DFT results

With r²SCANh, we obtain for cubic perovskite calcium titanium trioxide a volume of 11.3 Å³ per atom. Experiment gives CaTiO3 (Pnma) a volume of 11.17 Å³/atom (298 K, diffraction).
Calculations on SrAg₂O₄ (strontium silver oxide) (I4₁/a, tetragonal) with r²SCAN yield a volume of 13.8 Å³ per atom.